1. orthorhombic Sc2Ge3 (Immm): r2SCAN meta-GGA bulk modulus B0 88 GPa
2. orthorhombic Sc5Hf5Si6 (Amm2): r2SCAN meta-GGA bulk modulus B0 110 GPa
3. chalcopyrite CdSnP2 (I-42d): r2SCAN+rVV10 bulk modulus B0 68 GPa
4. tetragonal Sc3Hf2Si4 (P4_12_12): r2SCAN meta-GGA bulk modulus B0 119 GPa
5. K2NiF4-type Sr2VO4: r2SCAN meta-GGA bulk modulus B0 148 GPa; vs measured: bulk modulus 135 GPa (powder, Vinet fit)
6. Sr10Bi4O3 (I4/mmm): r2SCAN+rVV10 bulk modulus B0 40 GPa
7. orthorhombic HfMnSi (Pnma): r2SCAN meta-GGA bulk modulus B0 137 GPa
8. Ti4C3N (R-3m): r2SCAN meta-GGA bulk modulus B0 271 GPa
9. orthorhombic CuZn3InS5 (C222_1): r2SCAN+rVV10 bulk modulus B0 80 GPa
10. orthorhombic Sr3Zn4Ge4 (Immm): r2SCAN meta-GGA bulk modulus B0 57 GPa
11. orthorhombic Ba2ThS4 (Pbam): r2SCAN meta-GGA bulk modulus B0 48 GPa
12. orthorhombic LuIn2 (Cmmm): r2SCAN+rVV10 bulk modulus B0 68 GPa
13. orthorhombic Dy3Rh2Ga9 (Immm): r2SCAN meta-GGA bulk modulus B0 111 GPa
14. monoclinic Cu2SnSe2S (Cc): r2SCAN+rVV10 bulk modulus B0 70 GPa
15. hexagonal Cs2ZrGe3O9 (P6_3/m): r2SCAN meta-GGA bulk modulus B0 62 GPa
16. tetragonal SrPd4Al8 (I4/mmm): r2SCAN+rVV10 bulk modulus B0 122 GPa
17. MgP4 (P21/c): r2SCAN+rVV10 bulk modulus B0 66 GPa
18. rhombohedral Mn3Ge2 (R-3m): r2SCAN meta-GGA bulk modulus B0 72 GPa
19. beta-MgAgSb (P4/nmm): r2SCAN meta-GGA bulk modulus B0 62 GPa
20. triclinic AgHg3Cd8Se12 (P1): r2SCAN+rVV10 bulk modulus B0 54 GPa
21. orthorhombic CaTeO4 (Pbcn): r2SCAN meta-GGA bulk modulus B0 95 GPa
22. Y2SbSe (Pmmn): r2SCAN+rVV10 bulk modulus B0 74 GPa
23. tetragonal Zr3BiTe (P4/nmm): r2SCAN+rVV10 bulk modulus B0 46 GPa
24. trigonal RbCu3O2 (P-3m1): r2SCAN meta-GGA bulk modulus B0 21 GPa
25. tetragonal La2Mn2O3Se2 (I4/mmm): r2SCAN meta-GGA bulk modulus B0 83 GPa
26. tetragonal MgFeGe (P4/nmm): r2SCAN meta-GGA bulk modulus B0 87 GPa
27. orthorhombic La5ScIn6 (Immm): r2SCAN meta-GGA bulk modulus B0 53 GPa
28. tetragonal CuBiSbAs (P4/mmm): r2SCAN meta-GGA bulk modulus B0 72 GPa
29. CsMgAlF6 (Imma): r2SCAN+rVV10 bulk modulus B0 71 GPa
30. orthorhombic CuHgSeCl (Pbam): r2SCAN meta-GGA bulk modulus B0 35 GPa
31. cubic LiPa3O8 (Pm-3m): r2SCAN meta-GGA bulk modulus B0 195 GPa
32. Gd3Al5O12 (Ia-3d): r2SCAN meta-GGA bulk modulus B0 185 GPa